Q: What does GGA-PBEsol give for InGa2B2P5 (R3m)?
A: The formation energy per atom is -0.06 eV/atom.

Task: estimate the LDA result for AgSb (Cmcm).
Answer: V/N 21.5 Å³ per atom

Q: What does r²SCAN give for Al4FeNiRu2 (P4mm)?
A: The V/N is 12.8 Å³ per atom.

Q: What does LDA give for BrI2Ti (Ama2) (+1% axial strain in the [010] direction) (remark: doubtful: the k-mesh, or the interpolation on it, may be too coarse)?
A: The magnetic moment is 0.12 Bohr magnetons per atom.

Q: What does r2SCAN+D3(BJ) give for SeTeZr (P3m1)?
A: The volumetric mass density is 5.836 g/cm^3, the average nearest-neighbor distance is 2.759 Å, the unit-cell parameter a is 3.886 Å, the lattice parameter c is 6.479 Å and the minimum nearest-neighbour distance for Zr is 2.683 Å.

Q: What does HSE06 give for CaO3Sb (R-3)?
A: The E_onset (α = 10 μm⁻¹) is 3.207 eV, the R(589 nm) is 14.51 %, the index of refraction at 589 nm is 2.231, the optical extinction coefficient at a wavelength of 589 nm is 0.000, the index of refraction at 193 nm is 2.306 and the optical extinction coefficient at a wavelength of 193 nm is 0.734.

Task: estimate the AM05 result for CuCdGaS3 (Cm) (P1 order with 57% unlike pairs).
Answer: hole effective mass (harmonic mean over directions) 0.374 m_0

Task: estimate the GGA-PBEsol result for In3Lu3S4Se2 (P1).
Answer: formation energy per atom -1.33 eV/atom

Q: What does OFR2 give for Al2O7W2 (C2/m)?
A: The D(E) averaged from about 0.4 eV below to about 0.4 eV above EF is 0.258 states/eV per atom.

Q: What does GGA-PBEsol give for Ag6Cu (C2/m) (+5.4% [100]/[010] shear strain)?
A: The strain-induced change in total energy is 7.980 meV per atom and the shear component of the stress tensor is 3.047 GPa.

Q: What does HSE06 give for MgZnHg4S6 (Cm)?
A: The formation energy per atom is -0.55 eV/atom.

Q: What does PET-MAD-S 1.6 (machine-learned potential) give for AlCHf2 (P6_3/mmc) (in the Ta2AlC lattice)?
A: The GH is 134.5 GPa, the polycrystalline Young's modulus (Hill) is 334.3 GPa, the elastic stiffness coefficient c11 is 411.0 GPa, the elastic stiffness coefficient c12 is 114.4 GPa, the elastic stiffness coefficient c13 is 146.4 GPa and the elastic stiffness coefficient c33 is 318.7 GPa.

Task: estimate the vdW-DF result for Pt2S2Se4Zr (P3m1) (remark: doubtful: it includes the strain energy of another functional's geometry).
Answer: formation energy per atom -0.70 eV/atom

Task: estimate the WC result for SrCoPdO6 (P-31m) (remark: doubtful: a missing or small moment may come from starting with too little spin, or none).
Answer: D(E) averaged from about 0.4 eV below to about 0.4 eV above EF 0.683 states/eV per atom and spin polarization near EF -20.08 %

Q: What does GGA-PBEsol give for Cr3Ir (Pm-3m)?
A: The V/N is 12.1 Å³ per atom.
Measurements on Cr3Ir (Pm-3n) find a volume of 12.71 Å³/atom (diffraction).

Q: What does MACE-MPA-0 (machine-learned potential) give for NiPd3Sb6Sn2 (R-3)?
A: The lowest ω_opt(Γ) (< 0 if imaginary) is 44.56 cm^-1.